First-principles data

YBe2 (No. 227); PBEsol, Reuss's bound at 300 K; Reuss bulk modulus at 300 K by PBEsol: 72 GPa
ErGa4 (No. 74); PBEsol, Reuss's bound at 300 K; Reuss bulk modulus at 300 K by PBEsol: 73.7 GPa
Pd3Pb2S2 (No. 199); PBEsol, Reuss's bound at 300 K; Reuss bulk modulus at 300 K by PBEsol: 61.4 GPa
B3 beryllium sulfide; PBEsol, Reuss's bound at 300 K; Reuss bulk modulus at 300 K by PBEsol: 93.5 GPa [measured: bulk modulus = 105 GPa]
Os3Ge7 (Im-3m); PBEsol, Reuss's bound at 300 K; Reuss bulk modulus at 300 K by PBEsol: 159.1 GPa
NdS (Fm-3m); PBEsol, Reuss's bound at 300 K; Reuss bulk modulus at 300 K by PBEsol: 92.5 GPa
HgInSbTe (No. 160); PBEsol, Reuss's bound at 300 K; Reuss bulk modulus at 300 K by PBEsol: 40.7 GPa
LuFe2B6 (No. 71); PBEsol, Reuss's bound at 300 K; Reuss bulk modulus at 300 K by PBEsol: 245.2 GPa
NbB (niobium monoboride) (No. 225); PBEsol, Reuss's bound at 300 K; Reuss bulk modulus at 300 K by PBEsol: 242 GPa
LiCdBi (No. 216); PBEsol, Reuss's bound at 300 K; Reuss bulk modulus at 300 K by PBEsol: 35 GPa
HfAl4C4 (No. 164); PBEsol, Reuss's bound at 300 K; Reuss bulk modulus at 300 K by PBEsol: 177.3 GPa
rock-salt ytterbium monosulfide (No. 225); PBEsol, Reuss's bound at 300 K; Reuss bulk modulus at 300 K by PBEsol: 68.2 GPa [measured: bulk modulus = 72 GPa (powder, high-pressure X-ray diffraction)]
La3Th (No. 221); PBEsol, Reuss's bound at 300 K; Reuss bulk modulus at 300 K by PBEsol: 32.9 GPa
Al2BC (R-3m); PBEsol, Reuss's bound at 300 K; Reuss bulk modulus at 300 K by PBEsol: 151 GPa
K2LaBrF4 (No. 123); PBEsol, Reuss's bound at 300 K; Reuss bulk modulus at 300 K by PBEsol: 30 GPa
Gd2Ni3B6 (Cmmm); PBEsol, Reuss's bound at 300 K; Reuss bulk modulus at 300 K by PBEsol: 188.2 GPa
Co2Ni2BeB4 (No. 71); PBEsol, Reuss's bound at 300 K; Reuss bulk modulus at 300 K by PBEsol: 214.9 GPa
DyTaN2 (P63/mmc); PBEsol, Reuss's bound at 300 K; Reuss bulk modulus at 300 K by PBEsol: 261 GPa
PmRu2P2 (No. 139); PBEsol, Reuss's bound at 300 K; Reuss bulk modulus at 300 K by PBEsol: 144 GPa
ZrRuSb (F-43m); PBEsol, Reuss's bound at 300 K; Reuss bulk modulus at 300 K by PBEsol: 146 GPa
Li2AgCl3 (P-3m1); PBEsol, Reuss's bound at 300 K; Reuss bulk modulus at 300 K by PBEsol: 32.5 GPa
MoAlB MAB phase (Cmcm); PBEsol, Reuss's bound at 300 K; Reuss bulk modulus at 300 K by PBEsol: 210.9 GPa [measured: bulk modulus = 232.9 GPa (layered orthorhombic MoAlB, ceramic, 300 K, resonant ultrasound spectroscopy)]
GdRh3B2 (No. 191); PBEsol, Reuss's bound at 300 K; Reuss bulk modulus at 300 K by PBEsol: 216 GPa
HoIn3 (No. 221); PBEsol, Reuss's bound at 300 K; Reuss bulk modulus at 300 K by PBEsol: 59.9 GPa
Yb2Hg (No. 62); PBEsol, Reuss's bound at 300 K; Reuss bulk modulus at 300 K by PBEsol: 31.8 GPa
Zr3IrTe3 (No. 176); PBEsol, Reuss's bound at 300 K; Reuss bulk modulus at 300 K by PBEsol: 39.6 GPa
B2 AuZn (Pm-3m); PBEsol, Reuss's bound at 300 K; Reuss bulk modulus at 300 K by PBEsol: 128.2 GPa [measured: bulk modulus = 131.5 GPa (single crystal, from measured elastic constants)]
CaDyReH6 (F-43m); PBEsol, Reuss's bound at 300 K; Reuss bulk modulus at 300 K by PBEsol: 75 GPa
Ho2SbTe (P-6m2); PBEsol, Reuss's bound at 300 K; Reuss bulk modulus at 300 K by PBEsol: 64 GPa
ErMgZn2 (No. 225); PBEsol, Reuss's bound at 300 K; Reuss bulk modulus at 300 K by PBEsol: 65.1 GPa
BeSi2As2 (I41/amd); PBEsol, Reuss's bound at 300 K; Reuss bulk modulus at 300 K by PBEsol: 83 GPa
AcRu2Si2 (No. 139); PBEsol, Reuss's bound at 300 K; Reuss bulk modulus at 300 K by PBEsol: 107 GPa